Calculations on BaFe2P2 [I4/mmm] (external pressure of 10 GPa) with PBEsol+SOC yield a density of states N(E) averaged over approximately EF ± 0.2 eV of 0.471 states/eV per atom.
Calculations on SrSnTi2O6 [P4/mmm] (external pressure of 8 GPa) with DFT (PBE) yield a mean atomic volume of 12 Å³ per atom.
With DFT (r2SCAN), we obtain for PtNiAl3 [P3m1] (at 16 GPa) a mean atomic volume of 14 Å³ per atom.
With Stillinger-Weber (force field), we obtain for Zn4SeTe3 [R3m] (remark: without LO-TO splitting) a highest-frequency Γ mode without LO–TO splitting of 307 1/cm.
With MS2, we obtain for rock-salt CaSe [Fm-3m] a mean atomic volume of 26 Å³ per atom.
With PET-OMat-S (machine-learned potential), we obtain for CrMoB8 [C2/m] a B0 of 256 GPa.
Calculations on MoTeSe [R3m] (biaxial ε∥ = +2%, (0001) plane) with PBE+D3(BJ) yield a strain along the (0001) plane normal of -1.303 %.
Calculations on an atomically thin sheet of Bi2Te3 with PBE+D3(BJ) yield a ΔEf of -0.1 eV atom⁻¹.
With GW (G₀W₀@PBEsol), we obtain for anatase-type ZrO2 a theoretical electronic band gap of 5.7 eV. In the lab, ZrO2 (phase not stated) shows a band gap of 5.6 eV (nominal reported gap).
With DFT (r2SCAN), we obtain for AuAlO3 [C2/c] a theoretical electronic band gap of 1.7 eV.
With DFT (PBE), we obtain for Si3C2Ge [Cmc21] (at 4 GPa) (remark: doubtful) a density of states N(E) averaged over approximately EF ± 0.4 eV of 0.207 states/eV per atom.
With DFT (PBE), we obtain for V3AgZn8 [P4/mmm] (remark: doubtful) a ρ of 7.475 g/cm³, an average nearest-neighbor distance of 2.718 Å, a lattice parameter a of 3.877 Å, a lattice parameter c of 11.58 Å and a mean Ag-site bond distance (CN = 12) of 2.764 Å.
Calculations on TiSiO4 [Cmmm] (lattice parameters set to GeSiO4 values) with DFT (PBE) yield a theoretical electronic band gap of 1.2 eV.
Calculations on PbAs2Se2Te2 [R-3m] (lattice parameters set to PbAs2S2Te2 values) with r2SCAN+rVV10 yield a theoretical electronic band gap of 0.4 eV.
With DFT (r2SCAN), we obtain for Nb2O5 [I4/mmm] (external pressure of 2 GPa) (remark: doubtful) a lattice parameter c of 9.512 Å.
With DFT (PBE), we obtain for WMoS4 [P-6m2] (+2% biaxial strain in the (0001) plane) a theoretical electronic band gap of 0.6 eV. In the lab, unstrained WMoS4 (alloy, P63/mmc) shows a band gap of 1.4 eV (photoluminescence at ambient conditions).
With DFT (PBEsol), we obtain for Li3Ag3Sn2 [Pmm2] a lowest zone-center optical phonon frequency (negative if imaginary) of 75.87 1/cm.
Calculations on HfNbCN [P4/mmm] with DFT (r2SCAN) (remark: doubtful: it includes the strain energy of another functional's geometry) yield a ΔEf of -1.3 eV atom⁻¹.
With r2SCAN+rVV10, we obtain for Pb2SeTe [Pmn21] a ρ of 8.066 g/cm³, an average nearest-neighbor distance of 3.065 Å, a lattice parameter a of 4.473 Å, a b-axis lattice constant of 12.65 Å, a lattice parameter c of 4.517 Å and a mean Pb-site bond distance (CN = 3) of 3.079 Å.
Calculations on NaBiTi2O6 [R3] (at 4 GPa) with DFT (LDA) yield a theoretical electronic band gap of 2.5 eV. As measured, Bi0.5Na0.5TiO3 (rhombohedral perovskite, R3c) at ambient pressure has a band gap of 3.3 eV.
Calculations on Zr4WC5 [R-3m] (biaxial ε∥ = +1%, (0001) plane) with vdW-DF-C09 yield a theoretical electronic band gap of 0.0 eV.
Calculations on InBAs2 [P-4m2] (biaxial ε∥ = +4.5%, (001) plane) with DFT (PBE) yield a density of states N(E) averaged over approximately EF ± 0.2 eV of 0.052 states/eV per atom, an elastic strain energy of 29.39 meV/atom and a mean in-plane normal stress in the tension-positive convention of 4.708 GPa.
With DFT (r2SCAN), we obtain for In2NAs [R3m] (biaxial ε∥ = -2%, (0001) plane) (remark: without LO-TO splitting) a highest-frequency Γ mode without LO–TO splitting of 488 1/cm.
With PET-OMat-S (machine-learned potential), we obtain for Si3Ge5 [Pmm2] (biaxial ε∥ = +0.75%, (100) plane) an elastic strain energy of 1.140 meV/atom and a mean in-plane normal stress in the tension-positive convention of 1.125 GPa.
Calculations on FeNiN [P4/mmm] with DFT (r2SCAN) yield a density of states N(E) averaged over approximately EF ± 0.2 eV of 0.589 states/eV per atom, an average vF of 3.091 10⁵ m/s, a spin polarization near the Fermi level of -22.04 % and a largest single-site spin moment (m_max) of 2.838 Bohr magnetons.
With DFT (PBE), we obtain for MnBi2Se4 [C2/m] (-1.5% biaxial strain in the (001) plane, other dimensions held) a largest single-site spin moment (m_max) of 4.655 Bohr magnetons. As measured, unstrained MnBi2Se4 (C2/m) has an ordered moment of 3.45 μB (single crystal, for Mn, 4.2 K, single-crystal neutron diffraction).
With PET-MAD-S 1.6 (machine-learned potential), we obtain for CdHgSeTe [P3m1] a C44 of 8.53 GPa, a VRH Poisson's ratio of 0.376, a longitudinal sound velocity vl (polycrystalline) of 2.914 km/s, a polycrystalline transverse sound velocity of 1.301 km/s and a Debye temperature from elastic constants of 137.1 K.
With rev-vdW-DF2, we obtain for Ca3SnCl8 [P3m1] a theoretical electronic band gap of 2.5 eV.
With PET-OMat-S (machine-learned potential), we obtain for CsNiFeAs2 [I-4m2] a lowest zone-center optical phonon frequency (negative if imaginary) of 61.60 1/cm.
With DFT (PBEsol), we obtain for SnGe [F-43m] a mean atomic volume of 29 Å³ per atom.
Calculations on PtAuNi2Si2 [P3m1] (biaxial ε∥ = -1.5%, (0001) plane) with DFT (LDA) yield a mean atomic volume of 13 Å³ per atom.
Calculations on Pb2ZrTiO6 [Imm2] with DFT (r2SCAN) yield a ΔEf of -2.7 eV atom⁻¹.